[DFT (PBEsol)] L-Mg2NF: calculated smallest direct gap = 2.260 eV
[revPBE0] Sn2As2Te5 in P-3m1, +1% biaxial strain in the (0001) plane (remark: doubtful): calculated smallest direct gap = 0.775 eV
[HSE06 hybrid DFT] high-temperature Ru2Ge3, at 6 GPa: calculated smallest direct gap = 0.741 eV; vs lab value: Ru2Ge3 (tetragonal high-temperature phase, P-4c2) at ambient pressure: band gap = 0.34 eV (high-temperature phase, gap derived from resistivity, resistivity vs temperature)
[MS0] Al2CO in R-3m, at 3 GPa: calculated smallest direct gap = 1.397 eV
[HSE06 hybrid DFT] InAlAsBi in P-4m2, on the lattice of InAlAsSb: calculated smallest direct gap = 0.211 eV
[evGW0@r2SCAN] Zn4As2IBr in I-4, +1.6% biaxial strain in the (100) plane, other dimensions held: calculated smallest direct gap = 2.414 eV
[DFT (PBEsol)] Ba2MgCdZn2Se6 in C2/m, +0.8% biaxial strain in the (010) plane: calculated smallest direct gap = 1.929 eV
[evGW0@r2SCAN] 1T-HfSe2 in P-3m1, at 1 GPa: calculated smallest direct gap = 2.451 eV; vs lab value: HfSe2 (1T, P-3m1) at ambient pressure: smallest direct gap = 2.02 eV (reflectivity)
[r2SCANh] Cu2ZnY2Se5 in Cm, on the lattice of Cu2ZnIn2Se5: calculated smallest direct gap = 1.674 eV
[WC] RbHgGaF6 in P312: calculated smallest direct gap = 3.172 eV
[r2SCAN-L] InAl3P3Sb in Pmm2, +1.5% biaxial strain in the (001) plane: calculated smallest direct gap = 1.196 eV
[DFT (PBEsol)] rock-salt CdS, -0.5% uniaxial strain along [110] (remark: doubtful: the gap is so narrow that the bands may be crossed or inverted): calculated smallest direct gap = 1.786 eV; vs lab value: unstrained CdS (hexagonal, P63mc): band gap = 2.42 eV
[AM05] CaAlBiO in P6_3mc: calculated smallest direct gap = 0.769 eV
[HSEsol+SOC] ordered CdS0.75Te0.25 in Cm, -0.5% uniaxial strain along [100]: calculated smallest direct gap = 1.146 eV, energy relative to the unstrained cell = 0.098 meV/atom, uniaxial stress, positive in tension = -0.238 GPa
[HSE06 hybrid DFT] KAlH2 in Cmcm: calculated smallest direct gap = 1.801 eV
[HSE06 hybrid DFT] NaScTe2 in P-3m1: calculated smallest direct gap = 2.130 eV